Computed values

Co3 Ni1 (space group P6$_{3}$/mmc), double counting: fixed, kelvin: 1200 by PBEsol+DMFT at 1200 K with a fixed double counting, paramagnetic -> calculated paramagnetic-phase band gap from dynamical mean-field theory 0.0 eV, ratio of the DMFT effective mass to the band mass 2.0, DMFT electronic specific heat coefficient per formula unit 76.7 mJ/(mol K²), largest long-lived local moment of the paramagnet along a single axis from dynamical mean-field theory 1.0 Bohr magnetons, largest equal-time local moment ⟨m_z²⟩^(1/2) from dynamical mean-field theory (DMFT) 1.64 Bohr magnetons
Br3 Fe1 Rb1 (space group I4/mcm) by r2SCAN -> net spin moment 0.00 Bohr magnetons per atom
Ag2 Cr1 Rb2 S4 (space group Ibam) by r2SCAN+rVV10 (remark: the magnetic order is undecided) -> maximum local magnetic moment 1.88 Bohr magnetons, magnetisation μ$_{0M}$ 0.00 T, energy gain of the FM state over the most stable alternative spin configuration -1 meV per magnetic atom
Ce1 Cu1 Ge1 (space group P6$_{3}$/mmc) by r2SCAN -> volume 21.2 Å3/atom; vs experimental value: volume 21.15 Å³/atom (diffraction)
Al1 K1 O8 Si3 (space group P3) by r2SCAN -> ΔE$_{f}$ -3.02 eV per atom; vs experimental value: Al1 K1 O8 Si3 (sanidine, C2/m): formation enthalpy -3959.6 kJ/mol, or -3.1568 eV/atom (298.15 K)
lead metasilicate (space group Pm-3m) by r2SCAN -> volumetric mass density 9.21 g/cc, formation energy with respect to competing phases 412 meV atom⁻¹, cohesive energy of the solid 5.16 eV per atom; vs experimental value: PbSiO3 (alamosite, P2/c): density 6488 kg/m³
Ca3 Hf3 Lu2 O12 (space group P1) by r2SCAN -> volumetric mass density 7.77 g/cc, formation energy with respect to competing phases 33 meV atom⁻¹, cohesive energy of the solid 7.08 eV per atom
TlScP2S7 (space group C2) by r2SCAN+rVV10 -> net spin moment 0.00 Bohr magnetons per atom
NaCo2In9 (space group P6/mmm) by r2SCAN -> calculated VBM–CBM gap 0.00 eV
Na3Co3Ge2O10 (space group Cm), no spin by r2SCAN -> ΔE$_{f}$ -1.73 eV per atom
Ag1 Rb1 Se1 (space group P6$_{3}$/mmc) by PBE -> volume 31.0 Å3/atom
ordered In$_{0.5}$Al$_{0.5}$P (space group Pmc2$_{1}$) by r2SCAN -> ΔE$_{f}$ -0.55 eV per atom